Simulation summary

* technetium silicide (Tc5Si3) [I4/mcm], (001) surface: r2SCAN meta-GGA work function Φ 4.55 eV
* Sr-Pd-Cu compound SrPdCu [Imma], (001) surface: r2SCAN meta-GGA work function Φ 2.73 eV
* Zr-Ga-Al compound ZrGaAl2 [I4/mmm], (112) surface: r2SCAN meta-GGA work function Φ 3.79 eV
* L10 NiCu(101): r2SCAN meta-GGA work function Φ 4.93 eV
* Hf-Sn compound HfSn [P213], (201) surface: r2SCAN meta-GGA work function Φ 4.05 eV
* Th2ReAl3 [P63/mmc], (10-10) surface: r²SCAN+rVV10 work function Φ 3.15 eV
* nickel hafnium antimonide (Ni2HfSb) [P63/mmc], (10-11) surface, non-spin-polarized: r²SCAN+rVV10 work function Φ 4.10 eV
* calcium aluminum silicide (CaAl2Si2) [I4/mmm], (103) surface: r2SCAN meta-GGA work function Φ 3.76 eV
* technetium antimonide (TcSb2) [Pnnm], (110) surface: r2SCAN meta-GGA work function Φ 4.49 eV
* Sr-Rh-Pt-Sn compound SrRhPtSn2 [P4/nmm], (101) surface: r2SCAN meta-GGA work function Φ 3.18 eV
* Ge2Te3(10-12) [P-31m]: r2SCAN meta-GGA work function Φ 4.83 eV
* Sc-Ni compound ScNi5 [P6/mmm], (21-30) surface: r2SCAN meta-GGA work function Φ 4.06 eV
* hafnium iron silicide (Hf3Fe2Si3) [Cmcm], (010) surface: r2SCAN meta-GGA work function Φ 3.77 eV
* hexagonal close-packed zinc(0001): r2SCAN meta-GGA work function Φ 4.10 eV; vs measured: work function 4.4 eV (single crystal, (0001) face, photoemission)
* Y-Ir-Al compound Y2Ir2Al [Immm], (112) surface: r2SCAN meta-GGA work function Φ 3.58 eV
* yttrium zirconium oxide (Y3ZrO) [Pm-3m], (110) surface: r²SCAN+rVV10 work function Φ 3.11 eV